HfV10O27 (#1)
functional: HSE06 hybrid DFT
mean atomic volume: 19.9 Å³/atom

Pt2Au3 (#166)
functional: r2SCAN meta-GGA
mean atomic volume: 16.6 Å³/atom

TlLa2AlTa2O10 (#15)
functional: r2SCAN meta-GGA
mean atomic volume: 13.8 Å³/atom

Ti4Al3Si5 (#38)
functional: r2SCAN meta-GGA
mean atomic volume: 14.7 Å³/atom

Pd2Cu9Zn5Sb2 (#99)
functional: r2SCAN meta-GGA
mean atomic volume: 14.0 Å³/atom

K3TlTiO2F4 (#8)
functional: r2SCAN+rVV10
mean atomic volume: 16.6 Å³/atom

CoVTe2 (#164)
functional: r2SCAN meta-GGA
mean atomic volume: 20.8 Å³/atom

columbite-type ZrTi2O6
functional: r2SCAN meta-GGA
mean atomic volume: 10.5 Å³/atom

CsTaS3 (P21)
functional: r2SCAN+rVV10
mean atomic volume: 27.8 Å³/atom

delafossite CuAlO2 (R-3m)
functional: DFT (PBEsol)
mean atomic volume: 9.9 Å³/atom
measured: volume = 10.04 Å³/atom (diffraction)

Al32AsP31 (#6)
functional: r2SCAN meta-GGA
mean atomic volume: 20.7 Å³/atom

Gd2Zr2O7 (gadolinium zirconate) (#38)
functional: r2SCAN meta-GGA
mean atomic volume: 13.3 Å³/atom

CdSc8In22TcS48 (#146)
functional: r2SCAN meta-GGA
mean atomic volume: 21.9 Å³/atom

Pr3CBr5 (C2/m)
functional: r2SCAN+rVV10
mean atomic volume: 30.1 Å³/atom

Li3Ti8N12 (Cmmm)
functional: r2SCAN meta-GGA
mean atomic volume: 9.7 Å³/atom

YSi3 (P-6m2)
functional: r2SCAN+rVV10
mean atomic volume: 19.9 Å³/atom

Si4B4O7N4H2 (#6)
functional: r2SCAN meta-GGA
mean atomic volume: 14.1 Å³/atom

GeB4O7 (#31)
functional: HSE06 hybrid DFT
mean atomic volume: 8.4 Å³/atom

ilmenite-type zinc metasilicate (#148)
functional: HSE06+D3
mean atomic volume: 8.8 Å³/atom
measured: ZnSiO3 (C2/c): volume = 11.05 Å³/atom (diffraction)

CoVO4 (#63)
functional: r2SCAN+U
mean atomic volume: 10.6 Å³/atom

Sr2Sc2O5 (#46)
functional: r2SCAN meta-GGA
mean atomic volume: 14.9 Å³/atom

CsLi2Bi (#166)
functional: r2SCAN+rVV10
mean atomic volume: 33.1 Å³/atom

SmScAl (#139)
functional: r2SCAN meta-GGA
mean atomic volume: 26.4 Å³/atom

K16Cd8Te15 (#1)
functional: r2SCAN+rVV10
mean atomic volume: 37.8 Å³/atom

Na2Zn2Al7P9 (#156)
functional: r2SCAN+rVV10
mean atomic volume: 20.0 Å³/atom

Rb4GeO4 (#15)
functional: HSE06 hybrid DFT
mean atomic volume: 21.4 Å³/atom
measured: Rb4GeO4 (P21/c): volume = 20.65 Å³/atom (diffraction)

YMgScO4 (#62)
functional: r2SCAN meta-GGA
mean atomic volume: 11.3 Å³/atom

Nb2Ni5Cu (#6)
functional: r2SCAN meta-GGA
mean atomic volume: 12.2 Å³/atom

Be2GeSiAs4 (I-4)
functional: r2SCAN meta-GGA
mean atomic volume: 19.4 Å³/atom

Al2Si2O7 (#14)
functional: r2SCAN0
mean atomic volume: 9.2 Å³/atom

RbTa2O5F (#119)
functional: r2SCAN meta-GGA
mean atomic volume: 16.1 Å³/atom

ordered In1.5Al0.5S3 (#146)
functional: r2SCAN meta-GGA
mean atomic volume: 20.9 Å³/atom